{"formula": "Ba2SnTiO6", "sg": "P4/mmm, No. 123", "case": "-0.5% biaxial strain in the (110) plane", "xc": "DFT (PBEsol)", "E_strain [meV atom⁻¹]": 0.841, "mean in-plane stress (negative in compression) [GPa]": -1.757}
{"formula": "Mg3Cr4O6F6", "sg": "I-43m, No. 217", "xc": "PBE+U", "magnetization M [Bohr magnetons per atom]": 0.63}
{"formula": "Cr2VAs2I2", "sg": "C2/m, No. 12", "case": "+2.4% uniaxial strain along [001]", "xc": "DFT (PBE)", "magnetization M [Bohr magnetons per atom]": 1.29}
{"formula": "In5N2P3", "sg": "Imm2, No. 44", "case": "-0.75% uniaxial strain along [100]", "xc": "DFT (PBEsol)", "maximum distance from P to its first-shell neighbors [Å]": 2.552, "avg. transverse strain εT [%]": 0.214}
{"formula": "SnSi2C3", "sg": "Imm2, No. 44", "xc": "rev-vdW-DF2", "DOS near EF (about ±0.2 eV) [states/eV per atom]": 0.272}
{"formula": "FeReS4", "sg": "P2/m, No. 10", "xc": "DFT (PBEsol)", "cell volume per atom [Å^3/atom]": 14.4}
{"formula": "rhombohedral cadmium metastannate", "case": "at 3 GPa", "xc": "DFT (PBE)", "computed band gap [eV]": 1.05, "experiment": "CdSnO3 (ilmenite, R-3) at ambient pressure: band gap = 3.07 eV"}
{"formula": "PbSb2O6-type SrSb2O6", "sg": "P-31m", "xc": "DFT (PBE)", "computed band gap [eV]": 2.77, "experiment": "band gap = 5.0 eV (powder, optical)"}